Simulation summary

Calculations on Al$_4$Mn$_3$PdY$_2$ (P$\bar{4}$m2) with r²SCAN yield a density of states within about 0.2 eV of the Fermi level of 0.540 states/eV per atom, a spin polarisation near the Fermi level of -9.66 % and a largest spin moment on one atom of 3.940 μB.
Calculations on Zr$_3$CO (R$\bar{3}$) with MS0 yield a density of states within about 0.2 eV of the Fermi level of 0.410 states/eV per atom.
Calculations on Ni$_6$PtW (P4/mmm) with r²SCAN yield a density of states within about 0.2 eV of the Fermi level of 0.659 states/eV per atom.
With r2SCAN+SOC, we obtain for Pd$_5$Re (Cmmm) (-1.2% (001) biaxial strain) a density of states within about 0.2 eV of the Fermi level of 0.869 states/eV per atom, an energy relative to the unstrained cell of 3.948 meV/atom and a mean in-plane stress, positive in tension of -3.584 GPa.
With DFT-LDA, we obtain for BiLa (P4/mmm) (at p = 1.5 GPa) a density of states within about 0.2 eV of the Fermi level of 0.496 states/eV per atom.
Calculations on In$_2$CuSnNi$_2$ (P$\bar{6}$m2) with r²SCAN yield a density of states within about 0.2 eV of the Fermi level of 0.550 states/eV per atom.
Calculations on Ta$_5$CN$_4$ (R$\bar{3}$m) (at p = 4.5 GPa) with r²SCAN yield a density of states within about 0.2 eV of the Fermi level of 0.338 states/eV per atom.
With MS0, we obtain for D022 Pd$_3$Nb ((110) biaxial strain, ε$_∥$ = +3%, ε$_⊥$ = 0) a density of states within about 0.2 eV of the Fermi level of 0.463 states/eV per atom and a mean Fermi velocity of 4.518 10⁵ m/s.
Calculations on ZnPt$_6$Sb (P4/mmm) (+2.4% (001) biaxial strain) with HSE yield a density of states within about 0.2 eV of the Fermi level of 0.352 states/eV per atom.
Calculations on Zr$_3$O (P6$_3$22) (+3% (11$\bar{2}$0) biaxial strain) with r²SCAN yield a density of states within about 0.2 eV of the Fermi level of 0.674 states/eV per atom, an energy relative to the unstrained cell of 17.83 meV/atom and a mean in-plane stress, positive in tension of 4.903 GPa.
Calculations on Ge (Pm$\bar{3}$n) with GGA-PBEsol (remark: doubtful: the k-mesh, or the interpolation on it, may be too coarse) yield a density of states within about 0.2 eV of the Fermi level of 0.474 states/eV per atom.
Calculations on Cu$_2$NiAl$_3$ (P4mm) with DFT-LDA yield a density of states within about 0.2 eV of the Fermi level of 0.189 states/eV per atom.
Calculations on InB4NP4 (R3m) with DFT-LDA yield a density of states within about 0.2 eV of the Fermi level of 0.134 states/eV per atom.
Calculations on hexagonal Co2Ge (P63/mmc) with vdW-DF-cx yield a density of states within about 0.2 eV of the Fermi level of 1.065 states/eV per atom.
With GGA-PBEsol, we obtain for Ga$_3$AsBi$_2$ (P4/mmm) (in the unit cell of Ga$_3$PBi$_2$) a density of states within about 0.2 eV of the Fermi level of 0.451 states/eV per atom.
With GGA-PBEsol, we obtain for BiAu$_2$Pt$_2$Ba$_2$AsP$_2$ (P4mm) (remark: doubtful) a density of states within about 0.2 eV of the Fermi level of 0.304 states/eV per atom.
Calculations on RhCu3Al6 (P3m1) with WC yield a density of states within about 0.2 eV of the Fermi level of 0.183 states/eV per atom.
Calculations on NiAgIr6 (P4/mmm) with HSE yield a density of states within about 0.2 eV of the Fermi level of 0.619 states/eV per atom, a spin polarisation near the Fermi level of -30.94 %, a shear modulus (Hill average) of 123.6 GPa, a Young's modulus (Hill average) of 325.9 GPa, an elastic constant C11 of 419.5 GPa and an elastic constant C12 of 248.5 GPa.
With vdW-DF3-opt2, we obtain for LaNiAl (P-62m) (+2.4% biaxial strain in the (0001) plane) a density of states within about 0.2 eV of the Fermi level of 0.800 states/eV per atom.
Calculations on Ta2NbRu3 (P4/mmm) (at 5 GPa) with WC yield a density of states within about 0.2 eV of the Fermi level of 0.714 states/eV per atom.
With GGA-PBEsol, we obtain for FeCo$_2$Si (Fm$\bar{3}$m) ([111] axis strained uniaxially by +1.5%) a density of states within about 0.2 eV of the Fermi level of 1.249 states/eV per atom, a mean Fermi velocity of 2.058 10⁵ m/s, a spin polarisation near the Fermi level of -70.53 %, a largest spin moment on one atom of 2.680 μB, a magnetocrystalline anisotropy (positive for an easy axis) of 0.018 meV/atom and a magnetocrystalline anisotropy per volume (positive for an easy axis) of 0.269 MJ/m³. Measurements on unstrained FeCo2Si (L2_1 full Heusler, Fm-3m) find an ordered moment of 2.6 μB (for Fe, 300 K, XMCD at L2).
With MGGAC, we obtain for cubic Laves phase Cr$_2$Ti ([111] axis strained uniaxially by +1.2%) (remark: doubtful: the k-mesh, or the interpolation on it, may be too coarse) a density of states within about 0.2 eV of the Fermi level of 0.479 states/eV per atom.
With DFT-LDA, we obtain for Co$_6$BSiGe (P$\bar{6}$) (FM) a density of states within about 0.2 eV of the Fermi level of 1.133 states/eV per atom, a spin polarisation near the Fermi level of -43.05 % and a largest spin moment on one atom of 0.856 μB.
Calculations on Fe4NiGa2 (R-3m) (+1.5% biaxial strain in the (0001) plane) with DFT-LDA yield a density of states within about 0.2 eV of the Fermi level of 0.488 states/eV per atom, a spin polarisation near the Fermi level of 12.01 % and a largest spin moment on one atom of 2.142 μB.
With HSE06+D3(BJ), we obtain for Ti$_3$S$_4$Te$_2$ (P$\bar{3}$m1) (-1.5% (0001) biaxial strain) a density of states within about 0.2 eV of the Fermi level of 0.235 states/eV per atom.
With rSCAN, we obtain for Hg$_2$MgSSe$_2$ (P3m1) a density of states within about 0.2 eV of the Fermi level of 0.340 states/eV per atom.
With AM05, we obtain for InIr$_4$Ca$_2$Ge$_3$ (P$\bar{4}$m2) a density of states within about 0.2 eV of the Fermi level of 0.437 states/eV per atom.
With r²SCAN, we obtain for L12 TiCo3 (Pm-3m) (remark: doubtful) a density of states within about 0.2 eV of the Fermi level of 0.817 states/eV per atom, a mean Fermi velocity of 2.819 10⁵ m/s, a spin polarisation near the Fermi level of -92.64 % and a largest spin moment on one atom of 1.286 μB.
Calculations on ZnCuCoTi (F$\bar{4}$3m) with GAM yield a density of states within about 0.2 eV of the Fermi level of 0.862 states/eV per atom, a mean Fermi velocity of 2.860 10⁵ m/s, a spin polarisation near the Fermi level of -5.93 % and a largest spin moment on one atom of 1.125 μB.
Calculations on Cr$_2$AsTe$_6$ (P$\bar{3}$1m) with r2SCAN+rVV10 yield a density of states within about 0.2 eV of the Fermi level of 0.549 states/eV per atom, a spin polarisation near the Fermi level of -3.25 % and a largest spin moment on one atom of 3.046 μB.
Calculations on UCo5Si3 (P4/mmm) (+2.25% biaxial strain in the (001) plane) with r²SCAN (remark: doubtful) yield a density of states within about 0.2 eV of the Fermi level of 0.497 states/eV per atom, a spin polarisation near the Fermi level of -5.93 %, a largest spin moment on one atom of 2.254 μB, an energy relative to the unstrained cell of 11.76 meV/atom and a mean in-plane stress, positive in tension of 6.359 GPa.
Calculations on MoW$_4$Nb$_3$ (P4/mmm) ([110] axis strained uniaxially by -1%) with r²SCAN yield a density of states within about 0.2 eV of the Fermi level of 0.461 states/eV per atom, an energy relative to the unstrained cell of 1.276 meV/atom and a uniaxial stress, positive in tension of -2.468 GPa.